First-principles data

## AlCd₂ (Cmmm, No. 65)
DFT-PBEsol results
volume: 20 Å³/atom

## As₄B₂InSc (I-42m, No. 121)
DFT-PBEsol results
volume: 19 Å³/atom

## Mg6AlIn (P4/mmm)
DFT (r2SCAN) results
volume: 21 Å³/atom

## Ru2CuAl (Fm-3m)
r2SCAN+rVV10 results
volume: 13 Å³/atom

## BaPdP2 (Cmcm)
optPBE-vdW results
volume: 22 Å³/atom

## Te (R-3, No. 148), under 1 GPa pressure
hybrid DFT (HSE06) results
volume: 35 Å³/atom
observed: Te (P3221) at ambient pressure: volume = 33.77 Å³/atom (diffraction)

## YRhPdZn (F-43m)
OFR2 results
volume: 17 Å³/atom

## LaOSn (P4/nmm, No. 129)
BEEF-vdW results
volume: 24 Å³/atom

## La₂PdPt (Amm2, No. 38)
DFT (LDA) results
volume: 24 Å³/atom

## Nb₂RuZn (P4/mmm, No. 123)
DFT (r2SCAN) results
volume: 16 Å³/atom

## galena (PbS), +0.5% uniaxial strain parallel to [110]
optB88-vdW results
volume: 28 Å³/atom
observed: unstrained PbS (Fm-3m): volume = 25.86 Å³/atom (120 K, diffraction)

## CaMg2PdPt (Cmcm)
N12 results
volume: 20 Å³/atom

## Cd₂Se₅Zn₃ (R3m, No. 160)
DFT (r2SCAN) results
volume: 25 Å³/atom

## Cd₂Mg₂STe₃ (Cm, No. 8), under 0.5 GPa pressure
TM results
volume: 31 Å³/atom

## S₃SeSr₆Te₂ (C2, No. 5)
r2SCAN+D3(BJ)-ATM results
volume: 31 Å³/atom

## Ge11C5 (P3m1)
GFN1-xTB (tight binding) results
volume: 18 Å³/atom

## GaHfTi₂ (P4/mmm, No. 123)
DFT (r2SCAN) results
volume: 17 Å³/atom

## Al₂Y (P6₃/mmc, No. 194)
BEEF-vdW results
volume: 20 Å³/atom

## AgCuPt (P3m1, No. 156)
rMS-RPBEl results
volume: 15 Å³/atom

## HNZn₂ (R-3m, No. 166)
DFT-PBEsol results
volume: 10 Å³/atom

## InBiO4 (Cmmm), -0.75% biaxial strain in the (001) plane
HISS results
volume: 13 Å³/atom

## C₄Cr₃Mo₂Nb₂V (I4mm, No. 107)
DFT-PBEsol results
volume: 11 Å³/atom

## Ag₂GaInTe₄ (I-4, No. 82)
DFT-PBEsol results
volume: 31 Å³/atom

## B₃CPd₈ (P422, No. 89)
HISS results
volume: 12 Å³/atom

## Hg₂Se₃TeZn₂ (Cm, No. 8)
BEEF-vdW results
volume: 29 Å³/atom

## B₂W₃ (P4/mbm, No. 127)
PET-OMat-S (machine-learned potential) results
volume: 12 Å³/atom

## CsCl-type RuZr
DFT (LDA) results
volume: 16 Å³/atom
observed: volume = 17.16 Å³/atom (diffraction)

## BaGe₆Pt₂Sr (Amm2, No. 38)
MACE-MPA-0 (machine-learned potential) results
volume: 22 Å³/atom

## MnTaZr₂ (Immm, No. 71)
DFT-PBEsol results
volume: 17 Å³/atom

## As₄CdHgSr₄ (Cm, No. 8)
DFT (r2SCAN) results
volume: 29 Å³/atom

## rock-salt NZr (Fm-3m, No. 225)
AM05 results
volume: 12 Å³/atom
observed: volume = 11.99 Å³/atom (diffraction)

## CSi₃ (Pmn2₁, No. 31)
DFT-PBEsol results
volume: 14 Å³/atom